First-principles data

| Crystal | Symmetry | Case | lab value | Theory | Remark | Result |
|---|---|---|---|---|---|---|
| cubic perovskite HgCsF₃ | - | - | - | PW91 | - | bulk modulus 54 GPa |
| (11-20) rhombohedral ZnK₄P₂ surface | R-3m | film 5.7 angstroms in thickness | - | DFT-PBE | - | surface energy 0.24 J/m2 |
| hexagonal GaRhHf | P-62m | - | - | PET-OMAD-S (machine-learned potential) | - | formation energy -0.84 eV/atom |
| 2H-WSSe | - | - | - | DFT (LDA) | - | formation energy -0.80 eV/atom |
| HfTiO4 | P21 | (001) surface, 10.1 Å film | - | DFT-PBEsol | - | ionization energy 4.50 eV |
| SnCd2Se2Te | P-3m1 | - | - | DFT (LDA) | - | calculated band gap 0.00 eV |
| monoclinic NiRuSi | Pm | neutral missing Si atom (site 2 of 4), relative to the pure elements, supercell of 24 atoms | - | DFT-PBEsol | - | formation energy 2.98 eV |
| cubic Al₂CdSe₄ | Fd-3m | - | a = 10.77 Å (spinel, phase made at 4.5 GPa and 400 C) | DFT-PBEsol | - | lattice constant a 10.82 Å |
| (1 0 0) orthorhombic ZnNiAs₂Te₂ surface | Pmn2₁ | film 4.3 angstroms in thickness | - | DFT-r2SCAN | - | calculated band gap 0.69 eV |
| monoclinic CrMoB₈ | C2/m | - | - | DFT-PBE | - | lattice constant a 7.464 Å; lattice constant b 2.912 Å; lattice constant c 7.441 Å |
| SnS2 | Fd-3m | (001) surface, 7.8 Å film | SnS2 (2H polytype, hexagonal layered, P-3m1): electron affinity = 4.16 eV (single crystal, (001) face, 300 K, IPES and XPS secondary electron cut-off) | HSE06@PBE | - | electron affinity 4.65 eV |
| monoclinic Na₂CO₃ | - | Al replacing C, 1 of 8 replaced | - | DFT-PBE | - | substitution energy 1.03 eV |
| (10-10) hexagonal IrMn₃ surface | P6₃/mmc | film 8.8 angstroms in thickness | - | DFT (LDA) | doubtful | work function 5.16 eV |
| cubic ordered PbTe₀.₇₅S₀.₂₅ | Pm-3m | - | - | DFT-PBEsol | - | volume 32.2 Å³/atom |
| cubic InLa₃ | Fm-3m | - | InLa3 (Pm-3m): volume = 32.88 Å³/atom (diffraction) | RPBE | - | volume 35.0 Å³/atom |
| cubic ordered Cd₀.₂₅Zn₀.₇₅S | P-43m | - | - | DFT-PBE | - | lattice constant a 5.557 Å |
| trigonal Mg₃SiGe₂N₆ | P31m | - | - | PET-OMAD-S (machine-learned potential) | - | formation energy -0.65 eV/atom |
| willemite-II Si₃N₄ | - | O replacing N, 1 of 16 replaced | - | DFT-PBE | doubtful | substitution energy 0.75 eV |
| theta-Al₂O₃ | - | neutral missing Al atom (6-fold site), periodic cell with 30 atoms | undoped Al2O3 (θ, C2/m): band gap = 7.4 eV | PBEsol+D3(BJ) | - | calculated widest gap near the Fermi level 4.456 eV; calculated gap between filled and empty levels 0.000 eV |
| (11-20) rhombohedral ordered Mg₀.₂₅Zn₀.₇₅O surface | R3m | film 8.1 angstroms in thickness | Mg0.25Zn0.75O (alloy, P63mc): band gap = 3.83 eV (film, optical absorption) | DFT-PBEsol | - | calculated smallest direct gap 1.554 eV |
| hexagonal AlI₃O₉ | P6₃ | - | - | DFT-r2SCAN | - | lattice constant a 9.020 Å; lattice constant c 5.245 Å; density 4.957 g/cm³; mean distance to the nearest neighbour 1.821 Å; mean distance from Al to its 6 nearest neighbours 1.905 Å |
| tetragonal Ba₄F₄BrClI₂ | I4mm | - | - | DFT-PBEsol | - | shear modulus (Hill average) 15.30 GPa; Young's modulus (Hill average) 39.25 GPa; highest zone-centre vibration of the computed cell 296.1 cm⁻¹; energy of mixing from Ba2F2BrI and Ba2F2ClI in the P4mm structure 1.101 meV/atom; Poisson's ratio (Hill average) 0.282; longitudinal speed of sound in a polycrystal 3.110 km/s |
| (0 0 1) cubic PdSi surface | P2₁3 | film 4.9 angstroms in thickness | - | MACE-MPA-0 (machine-learned potential) | - | surface energy 0.66 J/m2 |
| (1 0 0) orthorhombic Mo₂CSi surface | Pmn2₁ | film 4.5 angstroms in thickness | - | DFT-PBEsol | - | calculated band gap 0.00 eV |